Simulation summary

indium scandium zinc oxide InScZnO4 in R3m, No. 160, (11-20) facet, 5.1 Å film by PBEsol -> ionization energy 5.41 eV
Zn2AsI in P3m1, (11-20) surface, 4.2 Å film by HSE06@PBE -> ionization energy 6.21 eV
Zn2SSe in P3m1, (11-20) surface, 5.8 Å film by PBE -> ionization energy 6.03 eV
NaLaOSe in R3m, No. 160, (11-20) facet, 8.0 Å film by r2SCAN -> ionization energy 4.83 eV
Na2Te, (110) film, about 8 Å thick, with K for the outermost Na by HSE06@PBE -> ionization energy 4.06 eV
ordered W0.5Mo0.5Se2 in Pmmn, No. 59, two-dimensional (2D) nanosheet, 2 layers by PBE -> ionization energy 5.03 eV
WSeTe in Pnnm, sheet, 1 layer by rev-vdW-DF2 -> ionization energy 5.02 eV
Ge4H, two-dimensional (2D) nanosheet, with F for the outermost H by revPBE+D3(BJ) -> ionization energy 7.14 eV
potassium indium telluride KInTe2 in I4/mcm, No. 140, (101) facet, 11.4 Å film by RPBE+D3 -> ionization energy 4.73 eV
corundum-type In2O3, (0001) facet, 9.8 Å film by PBE -> ionization energy 6.42 eV; vs measured: In2O3 (Ia-3): ionisation energy = 8.15 eV
ordered Mg0.75Zn0.25O in P3m1, No. 156, (11-20) facet, 6.6 Å film by r²SCAN+D4 -> ionization energy 5.73 eV
hexagonal GeO2, (0001) facet, 5.7 Å film by PBE+D3 -> ionization energy 8.05 eV
rubidium gold bromide RbAuBr3 in C2/m, No. 12, (010) facet, 14.9 Å film by PBEsol+D3 -> ionization energy 6.20 eV
cotunnite-type BaI2, (010) facet, 8.2 Å film by PBE -> ionization energy 6.65 eV
Ga2SeS in P63mc, sheet, 1 layer by HSE06@PBE (remark: doubtful) -> ionization energy 6.36 eV
ordered In0.5Ga0.5S0.5Se0.5 in Cm, No. 8, two-dimensional (2D) nanosheet, 2 layers by PBE+D3(BJ) (remark: doubtful) -> ionization energy 5.65 eV
alpha-SnO, two-dimensional (2D) nanosheet, 3 layers by rev-vdW-DF2 -> ionization energy 4.54 eV; vs measured: SnO (P4/nmm): ionisation energy = 4.65 eV (film, p-type, measured in air, photoelectron spectroscopy in air)
potassium lanthanum hafnium oxide KLaHf2O6 in Imm2, No. 44, (100) facet, 11.7 Å film by r2SCAN -> ionization energy 6.16 eV
aluminum indium antimonide Al5InSb6 in P31m, No. 157, (10-10) facet, 6.5 Å film by LDA -> ionization energy 5.25 eV
InGaPAs, (11-20) film, about 8 Å thick (on the ordered crystal's own axes), with N for the outermost As by PBEsol -> ionization energy 5.23 eV
half-Heusler TiPtGe, (110) facet, 8.4 Å film by PBEsol -> ionization energy 4.29 eV
ordered GaTe0.5Se0.5, two-dimensional (2D) nanosheet by HSEsol (remark: doubtful) -> ionization energy 5.69 eV
Mo2SSe2Te in P21/m, sheet, 2 layers by r2SCAN -> ionization energy 5.47 eV
In3P2As in Imm2, No. 44, (010) facet, 12.6 Å film by r2SCAN -> ionization energy 5.26 eV
calcium cadmium fluoride CaCdF4 in Pmmn, No. 59, (100) facet, 7.8 Å film by PBE+D3 -> ionization energy 7.05 eV
ordered Sn0.5Ge0.5S0.5Se0.5 in Pm, No. 6, two-dimensional (2D) nanosheet, 2 layers by rVV10 (remark: doubtful) -> ionization energy 4.38 eV
yttrium aluminum oxide YAlO3, (11-20) thin film, about 8 Å thick (on the ordered crystal's own axes), with Se for the outermost O by PBEsol -> ionization energy 6.94 eV
alpha-PbO in P4/nmm, No. 129, two-dimensional (2D) nanosheet, 2 layers by LDA -> ionization energy 4.59 eV
ordered AlTe0.5Se0.5 in R3m, No. 160, two-dimensional (2D) nanosheet, 2 layers by r²SCAN+D3(BJ) (remark: doubtful) -> ionization energy 5.63 eV
orthorhombic BaBr2, (001) facet, 14.8 Å film by PBE0@PBE -> ionization energy 7.53 eV
2H β-GaSe, two-dimensional (2D) nanosheet, 1 layer by r2SCAN -> ionization energy 6.15 eV; vs measured: GaSe (P-6m2): ionisation energy = 5.4 eV (ultraviolet photoemission in ultrahigh vacuum)
PtPdSe4 in P21/c, (010) surface, 11.8 Å film by PBEsol -> ionization energy 4.57 eV